HSE06@PBE gives Cd10SSe9 [Cm] (+1.5% shear strain between [010] and [100]) a computed minimum direct energy gap of 1.397 eV.

DFT-PBEsol predicts that MoRu intermetallic [P6̄m2] (+1.6% (0001) biaxial strain, out-of-plane dimension fixed) has a near-Fermi-level density of states (DOS, window half-width ≈ 0.2 eV) of 0.972 states/eV per atom, a mean carrier speed at the Fermi energy of 4.726 10⁵ m/s, an energy relative to the unstrained structure of 15.50 meV/atom and a mean in-plane stress σ_∥ (positive = tensile) of 10.50 GPa.

DFT (LDA) predicts that indium lithium telluride (InLiTe) [Pnma] has a m_h* (harmonic average over directions) of 0.327 m_0.

SCAN gives tantalum titanium nitride (Ta₅TiN₃) [Cm] a near-Fermi-level density of states (DOS, window half-width ≈ 0.2 eV) of 0.295 states/eV per atom.

CHGNet 0.3.0 (machine-learned potential) predicts that cubic perovskite SrNbO₃ [Pm3̄m] has an average volume per atom of 14 Å3/atom. Measurements on SrNbO3 (Pnma) find a volume of 13.07 Å³/atom (diffraction).

SevenNet-l3i5 (machine-learned potential) predicts that aluminum silver copper chloride (Al₂AgCuCl₈) [P4̄] has an arithmetic mean of the Voigt and Reuss shear moduli of 3.01 GPa, a polycrystalline Young's modulus (Hill) of 8.07 GPa, an elastic stiffness coefficient c11 of 11.18 GPa, an elastic stiffness coefficient c12 of 4.20 GPa, an elastic stiffness coefficient c13 of 9.68 GPa and an elastic stiffness coefficient c33 of 18.10 GPa.

HSE06@PBE predicts that cadmium zinc selenide (CdZnSe₂) [R3m] has a computed band gap of 1.6 eV. As measured, CdZnSe2 (alloy, F-43m) has a band gap of 2.1 eV (experimental value quoted from Adachi's 2009 compilation).

DFT (LDA) gives SnZnS2 [P4/mmm] (remark: doubtful) a mean carrier speed at the Fermi energy of 7.944 10⁵ m/s.

HSE06@PBE predicts that gallium aluminum oxide (Ga₃AlO₆) [Cm] (+3% isotropic strain within the (001) plane) has a computed minimum direct energy gap of 3.713 eV. Measurements on Al0.5Ga1.5O3 (alloy, monoclinic beta, C2/m) find a band gap of 5.15 eV (film, XPS energy loss onset).

DFT-PBEsol predicts that wurtzite CdSe [P6₃mc] has a lattice parameter a of 4.311 Å, a unit-cell parameter c of 7.036 Å, a volumetric mass density of 5.612 g cm⁻³ and an average nearest-neighbor distance of 2.638 Å. In experiments on it, a = 4.3, c = 7.02 Å (hexagonal, single crystal) and the density is 5.74 g/cm³ (300 K).

DFT-r2SCAN predicts that NbZrO4 [P-4m2] has a near-Fermi-level density of states (DOS, window half-width ≈ 0.2 eV) of 0.642 states/eV per atom.

DFT-HSE06 gives rock salt EuO a largest local spin magnetic moment μ_spin of 6.706 μB. In experiments on it, the ordered moment is 6.9 μB (rock salt, for Eu).

DFT (LDA) gives Ga3P2As [Cc] (-1% biaxial strain in the (001) plane) (remark: doubtful) an effective mass of electrons of 0.08 m_0.

EAM (force field) gives WMo [Cmme] (+0.75% biaxial strain in the (001) plane) an average volume per atom of 16 Å3/atom.

MACE-MPA-0 (machine-learned potential) gives Nb2IrCo5 [Amm2] an arithmetic mean of the Voigt and Reuss shear moduli of 103.9 GPa, a polycrystalline Young's modulus (Hill) of 274.4 GPa, a Poisson's ratio (Voigt–Reuss–Hill average) of 0.321, a polycrystalline longitudinal sound velocity of 5.997 km s⁻¹, an aggregate shear-wave velocity V_S of 3.079 km s⁻¹ and a Debye characteristic temperature from elastic data of 439.6 K.

DFT-PBE gives LiPd₂Tl intermetallic [I4/mmm] an average volume per atom of 17 Å3/atom.

Tersoff (force field) gives Ge₃Si [P6₃mc] (-0.8% isotropic strain within the (0001) plane) (remark: without LO-TO splitting) a highest phonon wavenumber at q = 0 (without LO–TO splitting) of 436 cm^-1.

optB88-vdW predicts that ruthenium palladium nickel silicide (RuPdNiSi₆) [Imm2] has an average volume per atom of 15 Å3/atom.

PBE+U gives Re2Mn4O9 [P-3c1] a lattice parameter a of 5.410 Å and a unit-cell parameter c of 13.88 Å.

PET-OMat-S (machine-learned potential) gives cesium platinum carbide (Cs₂PtC₂) [P3̄m1] (-1.5% isotropic strain within the (101̄0) plane) an average volume per atom of 29 Å3/atom. Experimentally, unstrained Cs2PtC2 (P-3m1) has a volume of 28.71 Å³/atom (diffraction).

DFT-PBEsol gives cubic SrTiO₃ (+1% isotropic strain within the (001) plane) a volumetric mass density of 5.080 g cm⁻³, an average nearest-neighbor distance of 2.114 Å, a shortest Sr nearest-neighbour distance of 2.761 Å, a maximum distance from Sr to its first-shell neighbors of 2.782 Å and a perpendicular strain ε_⊥ along the (001) normal of -0.572 %. Experimentally, unstrained SrTiO3 (isometric, Pm-3m) has a density of 5.13 g/cm³ (single crystal).

DFT-PBEsol predicts that TiIrCoNi intermetallic [Pmmm] has a formation enthalpy of -0.5 eV per atom.

DFT (LDA) gives ReMoS4 [P-6m2] (remark: doubtful: it includes the strain energy of another functional's geometry) a formation enthalpy of -0.8 eV per atom.

DFT-PBEsol gives NaAgB₂Se₄ [I422] an effective mass of electrons of 0.14 m_0.

bond-order (force field) predicts that ZnTe [F-43m] (+2.25% biaxial strain in the (001) plane) has an energy relative to the unstrained structure of 5.195 meV/atom and a mean in-plane stress σ_∥ (positive = tensile) of 1.275 GPa.

DFT-PBE gives Na4AuCuP2 [C2/m] (-1.5% biaxial strain in the (100) plane) an average volume per atom of 20 Å3/atom.

PBE+U predicts that scandium chromium iron oxide (Sc₂Cr₂Fe₂O₉) [Pbam] has a largest local spin magnetic moment μ_spin of 4.240 μB.

DFT-PBEsol predicts that lithium nickel palladium arsenide (Li₄NiPdAs₄) [C2/m] (-0.5% isotropic strain within the (001) plane) has a near-Fermi-level density of states (DOS, window half-width ≈ 0.2 eV) of 0.195 states/eV per atom, an energy relative to the unstrained structure of 0.387 meV/atom and a mean in-plane stress σ_∥ (positive = tensile) of -0.600 GPa.

MACE-MPA-0 (machine-learned potential) predicts that SnSi₄C₅ [Imm2] has an arithmetic mean of the Voigt and Reuss shear moduli of 134.6 GPa, a polycrystalline Young's modulus (Hill) of 328.1 GPa, a Poisson's ratio (Voigt–Reuss–Hill average) of 0.219, an empirical-model Hv of 20.32 GPa, a polycrystalline longitudinal sound velocity of 9.467 km s⁻¹ and an aggregate shear-wave velocity V_S of 5.676 km s⁻¹.

PET-OMAD-S (machine-learned potential) gives pyrochlore La₂Hf₂O₇ [Fd3̄m] an average volume per atom of 14 Å3/atom.

DFT-PBEsol gives zirconium tantalum carbide (ZrTaC₂) [P4/mmm] an average volume per atom of 12 Å3/atom.

DFT-PBEsol gives Co₆Pd intermetallic [C2/m] a shortest Pd nearest-neighbour distance of 2.515 Å and a maximum distance from Pd to its first-shell neighbors of 2.549 Å.